Calculated properties

Formula & Space group & System & Functional & Remark & Result & expt. \\
\hline
Y3Al2InN6 & C2/m & - & HSE & - & volume 12.4 Å³/atom & - \\
rhombohedral ordered ZnS₀.₅Te₀.₅ & R3m & +3% equibiaxial strain in (101̄0), other strain components zero & PET-OMAD-S+D3(BJ) (machine-learned potential) & - & energy relative to the unstrained cell 18.02 meV/atom; mean in-plane stress, positive in tension 3.947 GPa & - \\
tetragonal Sc₃ZrSb₂ & P4̄m2 & - & GGA-PBEsol & - & volume 22.4 Å³/atom & - \\
rhombohedral silver gallium sulfide (AgGaS₂) & R3̄m & - & r²SCAN & without LO-TO splitting & highest zone-center phonon 402 cm-1 & AgGaS2 (I-42d): highest zone-centre phonon 368.3 cm⁻¹ (E(TO) mode) \\
tetragonal Fr₂MoOI₅ & I4mm & -4.5% uniaxial deformation along [110] & LAK & not the ground state & calculated band gap 1.13 eV & - \\
monoclinic Cs₂Cd₂SnTe₄ & C2/m & -2% uniaxial deformation along [100] & DFT-LDA & - & volume 34.2 Å³/atom & - \\
cubic Hf₃WC₄ & Pm3̄m & - & r²SCAN & without LO-TO splitting & highest zone-center phonon 589 cm-1 & - \\
tetragonal CsMg₄PAs₂ & P4/mmm & under 1.5 GPa pressure & GGA-PBEsol & doubtful & mean electronic relative permittivity 7.655; long-wavelength refractive index (mean over directions) 2.767 & - \\
Ta3Ti3Ge2Si & P-62m & - & PET-OMat-S (machine-learned potential) & - & bulk modulus 168 GPa & - \\
cubic nickel disilicide (NiSi₂) & Fm3̄m & +2.25% equibiaxial strain in (110), other strain components zero & optPBE-vdW & - & calculated band gap 0.00 eV & - \\
orthorhombic Mn₅Ga & Cmmm & - & PBEsol+DMFT & - & largest lasting moment of a d shell in the paramagnet 2.772 μB; largest instantaneous moment of a d shell 3.120 μB & - \\
tetragonal Ga₂Se₂Te & I4₁md & -1% uniaxial deformation along [001] & GGA-PBEsol & without LO-TO splitting & highest zone-center phonon 283 cm-1 & - \\
tetragonal ordered Zr₀.₂₅Ti₀.₇₅N & I4/mmm & - & RPA@r²SCAN & - & formation energy -1.74 eV/atom & - \\
CrAs2 & C2/m & +1.5% uniaxial strain along [001] & HSEsol & - & calculated band gap 0.00 eV & - \\
orthorhombic YAgS₂ & Pmm2 & - & MS0 & doubtful: the gap is so narrow that the bands may be crossed or inverted & calculated smallest direct gap 1.401 eV & - \\
cubic Cs₂NaZnF₆ & Fm3̄m & under 4 GPa pressure & HSE & - & calculated band gap 0.00 eV & - \\
trigonal WMo₂Se₂Te₄ & P3m1 & (0001) in-plane biaxial strain of +2% & HSE & - & calculated band gap 0.61 eV & - \\
Mg2Zn4Se5Te & P3 & - & SOGGA & - & hole mass (harmonic mean over directions) 0.309 m_e & - \\
rhombohedral ordered In₀.₄Ga₀.₆P & R3m & - & HSE & - & electron effective mass 0.14 m_e & - \\
rhombohedral InAlO₃ & R3m & under 12 GPa pressure & PET-OMat-S (machine-learned potential) & - & volume 10.6 Å³/atom & - \\
Cr3Si-type Nb₃Si & - & +1% uniaxial deformation along [110] & DFT-LDA & - & density of states within about 0.2 eV of the Fermi level 1.295 states/eV per atom; energy relative to the unstrained cell 1.088 meV/atom; uniaxial stress, positive in tension 2.105 GPa & - \\
orthorhombic AgCu₅ & Pmmm & - & MACE-MPA-0 (machine-learned potential) & without LO-TO splitting & highest zone-center phonon 223 cm-1 & - \\
AgCu2PS4 & Pmn21 & -0.8% biaxial strain in the (001) plane & PBEsol+D3 & - & volume 17.3 Å³/atom & - \\
monoclinic P₄O₂S₂TeSe & Cm & - & HSE06+D3(BJ) & - & lowest optical phonon at the zone centre (negative if imaginary) -435.8 cm⁻¹ & - \\
AlB2-type zirconium diboride & - & (101̄0) in-plane biaxial strain of +0.5% & HSE & without LO-TO splitting & highest zone-center phonon 803 cm-1 & - \\
rhombohedral MgHg₃S₂Se₂ & R3̄m & - & GGA-PBEsol & - & formation energy -0.40 eV/atom & - \\
CaIrO3-type magnesium metagermanate & - & - & r²SCAN & - & volume 9.1 Å³/atom & MgGeO3 (C2/c): volume 10.88 Å³/atom (293 K, diffraction) \\
orthorhombic Ba₂PtAu & Amm2 & under 1.5 GPa pressure & N12 & - & density of states within about 0.2 eV of the Fermi level 0.542 states/eV per atom; mean Fermi velocity 5.262 10⁵ m/s & - \\
trigonal BaBeSbH & P3m1 & - & GGA-PBEsol & - & bulk modulus 51 GPa & - \\
trigonal GaAl₂P₃ & P3m1 & - & HSE & - & calculated band gap 2.26 eV & - \\
cubic FrCsPb₂F₆ & Fm3̄m & - & PBEsol+SOC & doubtful: it includes the strain energy of another functional's geometry & energy of mixing from FrPbF3 and CsPbF3 in the Pm-3m structure 0.116 meV/atom & - \\
Y4Zr4PbSb3 & I4mm & - & PET-MAD-S 1.6 (machine-learned potential) & - & volume 26.0 Å³/atom & - \\